Computed values

compound; symmetry; case; theory; remark; result; lab value
hexagonal Hf3Zr3MnSn2; P-62m; -; r2SCAN; -; Ranganathan–Ostoja-Starzewski anisotropy index 0.85; -
melt-quenched amorphous Bi0.6La0.25Nb0.15O1.65; -; -; r2SCAN+U with HSE06's shift; a learned potential made the glass; "computed Tauc gap 3.293 eV; n(633 nm) 2.276"; -
HgZn(SeCN)4; I-4; -; r2SCAN; -; "electric field gradient (EFG) Vzz at mercury nuclei 3.43 ×10²¹ V/m²; asymmetry parameter η of the Hg EFG tensor 0.00; Hg NQCC (absolute value) 32.1 MHz; maximum mercury nuclear quadrupole resonance (NQR) frequency 16.1 MHz"; -
TiFe4Zn; F-43m; -; r2SCAN; -; "volume dependence of the magnetic moment, ∂ln m/∂ln V 1.70; bulk modulus 105 GPa"; -
trigonal RbLiBiF6; P-31c; -; r2SCAN shifted to the HSE06 gap; -; "static electronic birefringence 0.120; 589 nm birefringence 0.157; threshold energy for direct absorption of 1 per micrometer 1.60 eV"; -
FeB-type LaSi; Pnma; -; r2SCAN; -; volume 25.9 Å3/atom; volume 25.16 Å³/atom (diffraction)
rhombohedral Ca3Ni6IrB2; R-3m; 193Ir Mössbauer spectrum; r2SCAN; -; "quadrupole splitting ΔEQ of Ir -5.65 mm/s; electric field gradient (EFG) Vzz at iridium nuclei -36.6 ×10²¹ V/m²; asymmetry parameter η of the Ir EFG tensor 0.00"; -
tetragonal MgCd2ZnTe4; I-4; -; r2SCAN+rVV10 and r2SCAN; -; polaron-renormalised hole mass 0.74 m0; -
trigonal BiSnSbO6; P312; antisite Sn on the Bi sublattice (Sn_Bi), in the growth limit that most favours this defect; r2SCAN with HSE06 band edges; further charges may be stable; E_form at the VBM (q = +1) -0.26 eV; -
beta-Cu2V2O7; -; -; r2SCAN; -; "single-axis rms displacement u_rms (Cu, 298 K) 0.092 Å; single-axis rms displacement u_rms (V, 298 K) 0.083 Å; single-axis rms displacement u_rms (O, 298 K) 0.120 Å"; -
Cs2AgInCl6 double perovskite; -; geometry from r2SCAN plus rVV10 nonlocal correlation; G0W0 from r2SCAN, plus r2SCAN's shift by spin-orbit coupling; -; computed Eg 3.35 eV; -
film of Al0.7Sc0.3O1.5 on monolayer MoTe2; -; -; r2SCAN; "a learned potential made the glass; this method failed its lab check"; "density of the insulating layer 3.174 g cm⁻³; optical dielectric constant of the insulator 3.107"; -